Calculated properties

formula	symmetry	case	functional	remark	result	measured
LiNb3O8	P21/c	-	DFT (r2SCAN)	-	mean atomic volume 11.5 Å3/atom	volume = 11.40 Å³/atom (diffraction)
C12H16CdN2S8	C2/m	-0.8% biaxial strain in the (010) plane	DSH	-	computed min. direct gap 3.611 eV	-
RhPt8	No. 139	uniaxially strained by +1.5% along [001], zero transverse strain	hybrid DFT (HSE06)	-	computed band gap Eg 0.00 eV	-
MnFe4Pt3Ni4	No. 47	-	DFT (PBEsol)	-	average DOS within approximately ±0.4 eV of the Fermi level 0.949 states/eV per atom; DOS spin polarization near EF -29.76 %; modulus of rigidity (Hill average) 97.81 GPa; isotropic Young's modulus in the Voigt–Reuss–Hill (VRH) scheme 252.9 GPa; maximum spin magnetic moment on a single atom 3.135 Bohr magnetons; ν_VRH 0.293	-
La4Y2Ge3Se3	P-1	-	PET-OMAD-S (machine-learned potential)	-	elastic Debye temperature θD 217.7 K	-
MnNi5Fe2	No. 139	-3% biaxial strain parallel to (001)	rev-vdW-DF2+SOC	-	average DOS within approximately ±0.2 eV of the Fermi level 1.002 states/eV per atom; maximum spin magnetic moment on a single atom 3.025 Bohr magnetons; largest magnitude of the atomic orbital moment μL 0.052 Bohr magnetons	-
Y3Sc2AlN6	No. 25	-	MACE-MPA-0 (machine-learned potential)	without LO-TO splitting	highest phonon wavenumber at q = 0 (without LO–TO splitting) 619 1/cm	-
Fe2Pt5Ni3	No. 12	+2% uniaxial deformation along [010]	BEEF-vdW	-	total magnetic moment per atom 0.97 μ_B/atom	-